Crystal	Space group	System	Method	Result	observed
InAlO3	No. 194	temperature: 300	DFT-HSE06	κL along the highest-κL direction (BTE, HSE06, 300 K) 28.78 W/mK; isotopically pure mean κL at 300 K (HSE06, BTE) 27.40 W/mK; τ_4ph⁻¹/τ_tot⁻¹ for heat-carrying phonons at T = 300 K (HSE06, Boltzmann equation) 2.6 %; phonon mean free path at which the normalized cumulative κL reaches 0.5 (BTE with HSE06, T = 300 K) 93.5 nm; κL along a at 300 K (HSE06, BTE) 28.78 W/mK; BTE-calculated LTC along the b axis at 300 K using HSE06 28.78 W/mK	-
LiSc2O3	Cmmm	-	DFT-r2SCAN	phonon-limited resistivity at 300 K along the most conductive direction (r2SCAN) 18.41 micro-ohm cm; maximum-to-minimum directional resistivity ratio from the r²SCAN functional 1.53; phonon contribution to the resistivity at 77 K (Ziman formula, r2SCAN meta-GGA) 1.10 micro-ohm cm; temperature coefficient of the phonon-limited resistivity at 300 K in r2SCAN 0.463 % per K; Drude relaxation time at 300 K (r2SCAN) 9.9 fs; Drude plasma frequency calculated with r2SCAN 4.58 eV	-
HfCd	No. 129	-	the Boltzmann equation for a metal (on r²SCAN's electron-phonon coupling, with PBEsol's spin-orbit correction)	r2SCAN electron mean free path at 300 K, including any spin-orbit correction 9.8 nm; resistivity due to phonon scattering at 300 K, calculated with the r2SCAN functional and any correction for spin-orbit interaction 21.34 micro-ohm cm; r2SCAN square-wire resistivity ρ (w = 8 nm, T = 300 K, any SOC correction included) 29.2 micro-ohm cm; τ_Drude (300 K, r2SCAN, SOC-corrected where applicable) 11.0 fs; maximum-to-minimum directional resistivity ratio from r2SCAN with any spin-orbit coupling correction 1.43; electrical resistivity due to phonon scattering at 300 K in the direction of highest conductivity (r²SCAN plus any spin-orbit coupling correction) 19.20 micro-ohm cm	-
Ca4Au5Ge3	No. 6	-	r²SCAN+rVV10	density 8.95 g cm⁻³; formation energy with respect to competing phases 25 meV atom⁻¹; atomization energy per atom 4.07 eV per atom; N(EF) 0.37 per eV per atom	-
Cu6ZnFe2Si3S12	No. 82	-	DFT-HSE06	theoretical electronic band gap 2.50 eV	-
Cr2F5	No. 15	-	r²SCAN+rVV10	maximum local magnetic moment 3.02 Bohr magnetons; saturation magnetization 0.00 T; energy change from FM to the most stable non-FM ordering -10 meV per magnetic atom	ordered moment 2.66 μB (for Cr, 2 K, neutron powder diffraction)
BaAg2SnS4	I222	(011) surface	r²SCAN+rVV10	surface energy 0.57 J/m2	-
alpha-MnMoO4	C2/m	temperature: 300, grain: 20	Boltzmann equation in PET-OMat, on a structure that the potential relaxed and DFT didn't	avg. phonon linewidth/frequency (300 K, BTE, ML potential) 7.45 %; off-diagonal fraction κOD/κL at 300 K (phonon Boltzmann transport, MLFF) 33.99 %; relative contribution of four-phonon processes to the scattering of heat-carrying modes at 300 K, from the Boltzmann transport equation with a machine-learned potential 22.2 %; MFP below which phonons contribute 50% of κ_lat at 300 K (ML potential, BTE) 9.1 nm	-
Sc2TiIr5B2	P4/mbm	-	r²SCAN, from the optical spectrum	ħω_p (Drude) 3.46 eV	-
ordered Zr0.5Ti0.5W2	No. 216	-	DFT-r2SCAN	magnetization M 0.00 μB/atom	-
ScHfN2	No. 194	-	DFT-r2SCAN	rms electron velocity at the Fermi level 4.81 10⁵ m/s; unscreened plasma frequency along a 3.83 eV; ωp,b 3.83 eV; plasma frequency ωp along c 4.86 eV	-
PdPtGe2	No. 11	-	DFT-r2SCAN	shear modulus μ 60 GPa; modulus of elasticity in tension 158 GPa	-
Ta2W5	No. 166	-	DFT-r2SCAN	formation enthalpy -0.10 eV per atom	-
sudburyite (PdSb)	No. 194	(10-11) face	DFT-PBEsol	electron work function 4.68 eV	-
Sr2Ga	No. 62	(011) face	DFT-PBEsol	electron work function 2.45 eV	-
Fe3Si	No. 225	-	DFT-r2SCAN	bulk modulus K 175 GPa	-